We ran r²SCAN+rVV10 on trigonal PtCo4Ni3 (P3m1, No. 156) and found that its total magnetic moment per atom is 1.23 μB per atom.

We ran MACE-MPA-0+D3(BJ) (machine-learned potential) on Bi4Sb2Se3 (P-3m1) and found that its lowest zone-center optical phonon frequency (negative if imaginary) is 25.75 1/cm.

When tilasite (CaMgAsO4F) is calculated with PBEsol, the cell volume per atom is 12.2 Å3/atom. Experiment gives it a volume of 12.11 Å³/atom (diffraction).

When orthorhombic aluminum selenide (Pna21, No. 33) (at 3 GPa) is calculated with PBEsol (remark: doubtful), the CBM effective mass is 0.39 m0.

We ran PBEsol on tetragonal ordered W0.6Mo0.4Ru (P4/mmm, No. 123) (remark: without LO-TO splitting) and found that its highest optical phonon frequency at Γ is 216 1/cm.

When tetragonal ordered Mg0.5Hg0.25Zn0.25S (I-42m, No. 121) (+1.5% shear strain between [100] and [001]) is calculated with HSE06, the CBM effective mass is 0.22 m0.

We ran r2SCAN on TaCuGa2 (P4/mmm) and found that its Debye temperature (elastic) is 375.3 K.

We ran PET-OMat-S (machine-learned potential) on RbNaCu2H4 (F-43m) and found that its formation energy is -0.05 eV per atom.

When triclinic C26H16 (P-1, No. 2) (at 2 GPa) is calculated with r²SCAN+D3(BJ), the largest C–ligand distance in the first coordination shell is 1.453 Å and the ΔV/V0 is -10.38 %.

When trigonal BeCd2Se2Te (P3m1, No. 156) is calculated with r2SCAN, the hole effective mass mh* harmonically averaged over directions is 0.288 m0, the shear modulus (VRH average) is 19.93 GPa, the Young's modulus (Voigt–Reuss–Hill average) is 53.16 GPa, the elastic tensor component C11 is 80.13 GPa and the elastic tensor component C12 is 36.46 GPa.

When rhombohedral CuScSeTe (R3m, No. 160) (-1.5% uniaxial strain along [11-20]) is calculated with PBEsol, the cell volume per atom is 26.2 Å3/atom.

When tetragonal Sr2CaSnO (P4/mmm, No. 123) is calculated with MACE-MPA-0+D3(BJ) (machine-learned potential), the shear modulus (VRH average) is 42.16 GPa, the Young's modulus (Voigt–Reuss–Hill average) is 100.7 GPa, the elastic tensor component C11 is 108.7 GPa, the elastic tensor component C12 is 20.41 GPa, the elastic tensor component C13 is 35.67 GPa and the elastic tensor component C33 is 93.83 GPa.